α-V2O5 in Pmmn; r2SCAN (remark: doubtful: two programs disagree under PBEsol); calculated band gap: 2.20 eV [observed: optical gap 2.31 eV (powder, diffuse reflectance)]
Ti3Pt4 in I4/mmm; MACE-MPA-0 (machine-learned potential); elastic constant C44: 85.26 GPa; Poisson's ratio (Hill average): 0.366
ZrIr2Ga in I4/mmm; PBEsol (remark: without LO-TO splitting); highest zone-center phonon: 236 cm-1
ScRu2RhB2 in Cmmm; PBEsol; volume: 12.4 Å³/atom
CaMgZn2Ga in I-4m2; PBEsol; bulk modulus: 54 GPa
GaInPSb in Pmm2; PET-OMAD-S (machine-learned potential); volume: 26.7 Å³/atom
ScNi2 in Fd-3m; PBEsol; electron-phonon coupling constant λ: 0.250; electrons' mean free path at 300 K: 5.746 nm
TeSe2 in C2, -2% uniaxial strain along [010]; rVV10 (remark: doubtful: it relaxed to a cell whose proportions differ from the given one's by over 8%); volume: 29.1 Å³/atom
pyrite-type zinc peroxide; r2SCAN; lattice constant a: 4.873 Å; density: 5.591 g/cm³; mean distance to the nearest neighbour: 1.687 Å; shortest distance from Zn to its first shell of neighbours: 2.098 Å; longest distance from Zn to its first shell of neighbours: 2.098 Å [observed: a = 4.871 Å (cubic, X-ray diffraction), density 5.6 g/cm³ (cubic, X-ray density, Z = 4)]
BaAgCuZn in R3m; AM05 (remark: doubtful); mean Fermi velocity: 5.776 10⁵ m/s
SnS2 in Pna21; PET-OMAD-S+D3(BJ) (machine-learned potential) (remark: doubtful: it relaxed to a cell whose proportions differ from the given one's by over 8%); mean lattice thermal conductivity at 300 K: 0.851 W/(m K); mean lattice thermal conductivity at 300 K with a single isotope of each element: 0.857 W/(m K) [observed: SnS2 (P-3m1): thermal conductivity 3.45 W/(m K) (nanostructure, 16 nm, in the basal plane, 295 K, microfabricated thermoelectric measurement platform)]
RuTa5 in C2/m; PBEsol; density of states within about 0.2 eV of the Fermi level: 0.676 states/eV per atom; shear modulus (Hill average): 92.35 GPa; Young's modulus (Hill average): 244.5 GPa; Poisson's ratio (Hill average): 0.324; longitudinal speed of sound in a polycrystal: 4.625 km/s; transverse speed of sound in a polycrystal: 2.361 km/s
CaBa2Na3P2As in Amm2; PBEsol; lowest optical phonon at the zone centre (negative if imaginary): 68.62 cm⁻¹
PbRbSbBr4Cl2 in C2; r2SCAN; electron effective mass: 0.72 m_e
Cu2CdSiSTeSe2 in Cm; HSE06; volume: 23.1 Å³/atom
Au2Al2Se3S in P1; PBEsol; electron effective mass: 0.26 m_e
CdHgSTe in Pmm2, +1.6% biaxial strain in the (001) plane, other dimensions held; GAM; energy relative to the unstrained cell: 2.934 meV/atom; mean in-plane stress, positive in tension: 1.158 GPa
Be6S5O in P31m, -0.8% biaxial strain in the (0001) plane; r2SCAN+D3(BJ) (remark: without LO-TO splitting); highest zone-center phonon: 695 cm-1
FeNaS2 in C2/m; PBEsol (remark: not the ground state; doubtful); bulk modulus: 35 GPa
TiLaN2 in P4/mmm; HSE06 (remark: doubtful: it includes the strain energy of another functional's geometry); formation energy: -1.38 eV/atom
Ta2ZrMoC4 in Pmmm; r2SCAN; density: 10.94 g/cm³; mean distance to the nearest neighbour: 2.219 Å; lattice constant a: 3.170 Å; lattice constant b: 4.503 Å; lattice constant c: 6.351 Å; mean distance from the Ta site to its 6 nearest neighbours: 2.246 Å
Ca2CdIn in P4/mmm; LAK (remark: doubtful: it includes the strain energy of another functional's geometry); formation energy: -0.43 eV/atom
BaAu2GaGe in I-4m2, -2.25% biaxial strain in the (110) plane; mBEEF; volume: 22.4 Å³/atom
Ag2CdSnTe4 in I-42m; HSE03; calculated smallest direct gap: 0.403 eV